Calculated properties

Q: What does TASK give for triclinic Ba2LaRuO6 (space group P-1) ((100) biaxial strain, ε = +1%) (remark: not the ground state)?
A: The largest atomic spin magnetic moment is 2.177 μ_B.
Experiment gives unstrained Ba2LaRuO6 (P-1) an ordered moment of 1.96 μB (powder, for Ru, neutron diffraction).

Task: estimate the LDA result for ZrMn2O6 (space group P-31m) (remark: not the ground state).
Answer: largest atomic spin magnetic moment 2.349 μ_B

Q: What does PBE0 give for triclinic manganese(II) orthovanadate (space group P-1) (at the lattice parameters of Zn3V2O8)?
A: The largest atomic spin magnetic moment is 4.503 μ_B.
As measured, unstrained Mn3V2O8 (Cmce) has an ordered moment of 4 μB (for Mn, 3.04 K, neutron powder diffraction).

Task: estimate the PBEsol+U result for rhombohedral CdMn2TiO6 (space group R3).
Answer: largest atomic spin magnetic moment 4.555 μ_B